ordered BeTe0.8S0.2 [I-4]
functional: r2SCAN+rVV10
volume per atom: 21 Å³/atom

Li7AlGe2P6 [P1]
functional: r2SCANh
volume per atom: 18 Å³/atom

beryllium hafnium nitride BeHfN2 [P3m1]
functional: r2SCAN
volume per atom: 10 Å³/atom

GaAl3N4 [P3m1]
functional: HSE06
volume per atom: 11 Å³/atom

GeNiO3 [P21/c]
functional: r2SCAN+U
volume per atom: 11 Å³/atom

SrAlSn intermetallic [P-3m1]
functional: r2SCAN
volume per atom: 29 Å³/atom

HfGeO4 (hafnium germanate) [I41/amd]
functional: r2SCAN
volume per atom: 12 Å³/atom
experiment: HfGeO4 (I41/a): volume = 10.34 Å³/atom (diffraction)

perovskite-type rubidium niobate [Amm2]
functional: r2SCAN
volume per atom: 14 Å³/atom
experiment: volume = 13.63 Å³/atom (300 K, diffraction)